Computed values

| formula | symmetry | system | observed | theory | volume [Å³/atom] |
|---|---|---|---|---|---|
| Al6P5As | Pmm2 | - | - | GFN1-xTB (tight binding) | 21.4 |
| ordered Mg0.5Zn0.5O | P3m1 | uniaxial [0001] strain of +2% | - | DFT-PBEsol | 11.9 |
| MgAg2 | Immm | -0.75% uniaxial strain along [001] | - | DFT (LDA) | 16.6 |
| MnRh | Pm-3m | - | volume = 14.20 Å³/atom (diffraction) | DFT (LDA) | 13.0 |
| B3AlN2Sb2 | P3m1 | - | - | MACE-MPA-0 (machine-learned potential) | 13.1 |
| Pd2Ge | P6_3/mmc | - | - | DFT-PBEsol | 14.6 |
| Zn2GaAl3O8 | Cm | - | - | DFT (LDA) | 9.8 |
| ZrHf2Y | Pmm2 | uniaxial [001] strain of +3.6% | - | DFT-PBEsol | 24.0 |
| VBiC2 | P6_3mc | -1.2% biaxial strain parallel to (0001) | - | PBE+D3(BJ) | 16.3 |
| NbScSi4 | F222 | - | - | DFT-PBEsol | 15.0 |
| ordered Ge0.4Si0.6 | C2/m | - | - | Tersoff (force field) | 21.0 |
| fcc Ac | - | - | - | optB86b-vdW | 43.3 |
| ScGe2SbS5 | P3m1 | - | - | DFT (LDA) | 20.0 |
| VNb7 | P2/m | uniaxial [010] strain of +2.4% | - | PET-OMAD-S (machine-learned potential) | 17.1 |
| CaH12O6I2 | P321 | - | - | DFT-PBEsol | 11.7 |
| Co2SiO4 | Fd-3m | +1.6% biaxial strain in the (110) plane | unstrained Co2SiO4 (Pnma): volume = 10.51 Å³/atom (55 K, diffraction) | PET-OMat-S (machine-learned potential) | 10.0 |
| Ni2PdSi6 | I4/mmm | under 4.5 GPa | - | DFT-PBEsol | 13.6 |
| BaSrRu2O6 | Imm2 | +2.4% biaxial strain in the (001) plane | - | MACE-MPA-0 (machine-learned potential) | 13.3 |
| PbCoLa3O8 | Cmcm | - | - | PBE+U | 15.8 |
| Nb2Ta3Hf2C7 | I4mm | -2% biaxial strain parallel to (001) | - | MACE-MPA-0 (machine-learned potential) | 11.2 |
| BaSrHfTiO6 | P42/mmc | - | - | SevenNet-l3i5 (machine-learned potential) | 13.6 |
| LuLaN2 | P4/mmm | - | - | DFT (LDA) | 15.4 |
| AgZrTeSe | R3m | under 8 GPa | - | DFT-PBEsol | 20.8 |
| Mn3Ti3Si8 | Pmm2 | - | - | DFT-PBE | 13.7 |